Compound; Symmetry; Case; lab value; Method; Remark; Result
Li3BO; P-3m1; -; -; r2SCAN; -; "density 1.74 g/cm³; energy above competing phases 32 meV/atom; cohesive energy 4.00 eV/atom; states at Fermi level 0.05 per eV per atom"
Na2CuAuO4; P2/m; temperature: 300; -; Boltzmann equation in r²SCAN+U; -; "mean lattice thermal conductivity at 300 K by the Boltzmann equation in r2SCAN+U 12.45 W/(m K); lattice thermal conductivity in r2SCAN+U at 300 K in the worst direction 3.16 W/(m K); ratio of the lattice thermal conductivity in r2SCAN+U at 300 K in the best direction to that in the worst 8.9; mean width of the phonons, as a share of their frequency, in r2SCAN+U at 300 K 2.6 %; share of the lattice thermal conductivity that is tunnelling between modes at 300 K by the Boltzmann equation in r2SCAN+U 2.81 %"
Bi3InS6; R3m; (0001) surface; -; r²SCAN+rVV10; -; surface energy 0.1 J/m²
Mo5SiP4; P-6m2; spin-orbit: if heavy; -; phonons alone in r²SCAN, at 300 K; -; "phonon-limited resistivity at 300 K 15.89 μΩ cm; mean free path of electrons at 300 K in r2SCAN, with any correction for spin-orbit coupling 7.8 nm"
Hf(CN2)2; Pnnm; -; -; r2SCAN; -; electronic permittivity by r2SCAN 4.44
Na3(CN2)(N3); Pm-3m; -; -; r2SCAN; without LO-TO splitting; highest zone-center phonon 2111 cm⁻¹
HgSi2O5; P4/ncc; -; -; r2SCAN; -; volume 17 Å³ per atom
SrCd2As2(0001) surface; P-3m1; -; -; r²SCAN+rVV10; -; surface energy 0.7 J/m²
Mg3VO4; Pm-3m; temperature: 300; -; Boltzmann equation in PET-OMat, on a structure that the potential relaxed and DFT didn't; -; "mean width of the phonons, as a share of their frequency, at 300 K by the Boltzmann equation in a learned potential 1.05 %; share of the lattice thermal conductivity that is tunnelling between modes at 300 K by the Boltzmann equation in a learned potential 2.04 %; share of the heat-carrying phonons' scattering that is by four-phonon collisions at 300 K by the Boltzmann equation in a learned potential 9.6 %; free path beyond which half of the heat is carried at 300 K by the Boltzmann equation in a learned potential 47.0 nm"
LiZr2RhIrCuSn2; R3m; -; -; r²SCAN's bands fitted to HSE06's (with spin-orbit coupling); -; band gap of the bands used, in HSE06 with spin-orbit coupling 0.68 eV
Al3Ge2Sb3; R3m; temperature: 300; -; HSE06; -; lattice thermal conductivity along c at 300 K by the Boltzmann equation in HSE06 25.51 W/(m K)
PtSnS; Pca21; -; -; QSGW; -; least direct gap by QSGW 1.24 eV
LaNbO3(TeO3); P-1; -; volume = 14.45 Å³/atom (diffraction); HSE06; -; volume 15 Å³ per atom
Sc4C3(100) surface; I-43d; -; -; r2SCAN; -; work function 2.5 eV
Mn2AlHfSiN5; P21; -; -; HSE06; -; calculated band gap 3.1 eV
TlAuS2(211) surface; I-42d; -; -; r²SCAN+rVV10; perhaps lowered by a distortion; surface energy 0.2 J/m²